With r²SCAN, we obtain for Pt12NbY3 (P4/mmm) an optical reflectivity R at 450 nm of 62 %, an optical reflectivity R at 550 nm of 59 %, an optical reflectivity R at 633 nm of 59 % and an optical reflectivity R at 650 nm of 58 %.
Calculations on SnPd5 (Cmmm) with r²SCAN yield a shear modulus of 49.1 GPa, an elastic modulus (E) of 135 GPa, a Poisson's coefficient ν of 0.37, a mass density of 11.5 g cm⁻³, a bulk modulus under hydrostatic loading of 172 GPa and an elastic anisotropy (universal index) of 1.3.
Calculations on Zn2Zr3Mg (P4/mmm) with r²SCAN yield an unscreened plasma frequency of 1.95 eV, a √⟨v_F²⟩ of 3.26 ×10⁵ m/s, a bulk resistivity × electron mean free path of 44.3 ×10⁻¹⁶ Ω m², a lowest plasma frequency ωp of 1.93 eV, a plasma frequency along the direction where it is highest of 1.99 eV and a best-axis ρλ of 41.6 ×10⁻¹⁶ Ω m².
With r²SCAN+rVV10, we obtain for C11H11ClN2O6S (P-1) a hole eff. mass (6° from [011]) of 1.6 m0, a hole effective mass at 8° from the normal to the bc plane of 3.9 m0 and an effective mass of holes at 29° to the ac-plane normal of 13 m0.
Calculations on Au4PtBa7 (Cm) with r²SCAN yield a formation enthalpy of -0.7 eV per atom.
With r²SCAN+rVV10 shifted to the HSE06 gap, we obtain for ordered In0.25Al0.75Sb (P-43m) an α at 589 nm (direct transitions only) of 2.3 per μm and a η_max of an ideal 0.5 μm thick solar cell (direct transitions only) of 20.4 %.
Calculations on Zn2AuCu (P4/mmm) with r²SCAN yield a volume of 14 A^3/atom. In the lab, Zn2AuCu (Fm-3m) shows a volume of 14.38 Å³/atom (diffraction).
With r²SCAN, we obtain for Tm2Au2Sn (P42/mnm) a Re(ε) at 633 nm of 0.24 and an imaginary part of the relative permittivity at 633 nm of 23.